Q: What does PBEsol give for titanium nitride?
A: The DOS near E_F (about ±0.4 eV) is 0.397 states/eV per atom.

Q: What does PBEsol give for a neutral C-site vacancy (next to 3 Ti and 3 V) in VTi3Si2C2 in #156 (periodic cell with 32 atoms) (remark: doubtful: the average over energy may be far from the value at the Fermi level itself, and can even change the other way)?
A: The DOS near E_F (about ±0.4 eV) is 0.516 states/eV per atom.

Q: What does r2SCAN give for β-tin silicon in #141?
A: The DOS near E_F (about ±0.4 eV) is 0.374 states/eV per atom.

Q: What does r2SCAN give for a Nb-for-Ta substitution in TaSiC2 in #156 (1/9 substitution)?
A: The DOS near E_F (about ±0.4 eV) is 0.395 states/eV per atom.

Q: What does PBE give for Mo6RhNi in Pm-3?
A: The DOS near E_F (about ±0.4 eV) is 1.163 states/eV per atom.

Q: What does PBEsol give for ordered PdTe0.5Se1.5 in #4?
A: The DOS near E_F (about ±0.4 eV) is 0.562 states/eV per atom and the energy relative to the composition-weighted average of PdSe2 and PdTe2 in their Pa-3 forms is 9.275 meV per atom.

Task: estimate the r2SCAN result for ordered Ta0.5Nb0.5C in #123.
Answer: DOS near E_F (about ±0.4 eV) 0.328 states/eV per atom and energy relative to the composition-weighted average of TaC and NbC in their Fm-3m forms -1.551 meV per atom

Q: What does PBE give for Mn3Zn2LiO8 in #160?
A: The DOS near E_F (about ±0.4 eV) is 0.244 states/eV per atom, the spin polarization ratio near the Fermi energy is -77.00 % and the maximum local spin moment is 2.449 μ_B.

Task: estimate the r2SCAN result for a sheet of NbWS4.
Answer: DOS near E_F (about ±0.4 eV) 0.402 states/eV per atom

Task: estimate the PBEsol result for AgCu2Sn in P-6m2.
Answer: DOS near E_F (about ±0.4 eV) 0.415 states/eV per atom

Task: estimate the r2SCAN result for Co7Mn in #166.
Answer: DOS near E_F (about ±0.4 eV) 0.817 states/eV per atom, spin polarization ratio near the Fermi energy -63.46 % and maximum local spin moment 3.167 μ_B

Task: estimate the LDA (VWN) result for a Co-for-Mn substitution in L12 Ni3Mn (1/8 substitution) (remark: doubtful: the average over energy may be far from the value at the Fermi level itself, and can even change the other way).
Answer: DOS near E_F (about ±0.4 eV) 1.185 states/eV per atom and spin polarization ratio near the Fermi energy -4.87 %

Task: estimate the r2SCAN result for a B-for-C substitution in Mo3CP2 in #155 (1/4 substitution).
Answer: DOS near E_F (about ±0.4 eV) 0.409 states/eV per atom

Q: What does r2SCAN give for neutral B in an interstitial position in Zn2AuNi2Ti in #99 (periodic cell with 24 atoms)?
A: The DOS near E_F (about ±0.4 eV) is 0.584 states/eV per atom.

Q: What does PBE give for ordered Zr0.5Ti0.5N in #166?
A: The DOS near E_F (about ±0.4 eV) is 0.384 states/eV per atom.

Task: estimate the PBEsol result for Pd at a substitutional site in silver (1/27 substitution) (remark: doubtful).
Answer: DOS near E_F (about ±0.4 eV) 0.323 states/eV per atom

Task: estimate the PBEsol result for ordered ZnSe0.75S0.25 in #221.
Answer: DOS near E_F (about ±0.4 eV) 0.318 states/eV per atom and maximum zone-centre vibrational frequency of the computational cell 191.8 cm^-1

Q: What does optB86b-vdW give for a neutral W-site vacancy in WTiSi4 in #22 (periodic cell with 36 atoms)?
A: The DOS near E_F (about ±0.4 eV) is 0.346 states/eV per atom.

Q: What does PBE give for NiAs-type PtBi in P63/mmc?
A: The DOS near E_F (about ±0.4 eV) is 0.499 states/eV per atom.

Q: What does PBE give for neutral O in an interstitial position in iron in #139 (periodic cell with 32 atoms)?
A: The DOS near E_F (about ±0.4 eV) is 1.261 states/eV per atom, the spin polarization ratio near the Fermi energy is 3.94 %, the net μ_spin per cell is 4.123 μ_B and the maximum local spin moment is 1.720 μ_B.

Q: What does r2SCAN give for a neutral Ge-site vacancy (site 7 of 9) in ordered Sn0.1Ge0.9 in #160 (periodic cell with 30 atoms)?
A: The DOS near E_F (about ±0.4 eV) is 0.211 states/eV per atom.

When FeO (Fm-3m) is measured, the ordered moment is 4.03 μB (for Fe, for the composition Fe₀.₉₉O, at 8 K, by neutron diffraction, on a powder).
Q: What does PW91 give for iron(II) oxide in #225?
A: The DOS near E_F (about ±0.4 eV) is 0.757 states/eV per atom, the spin polarization ratio near the Fermi energy is -88.95 % and the maximum local spin moment is 3.542 μ_B.

Q: What does r2SCAN give for HfZr2TiSi8 in Cm?
A: The DOS near E_F (about ±0.4 eV) is 0.237 states/eV per atom.

Task: estimate the PBEsol result for a neutral Y vacancy in rock-salt YAs in Fm-3m (32-atom cell).
Answer: DOS near E_F (about ±0.4 eV) 0.277 states/eV per atom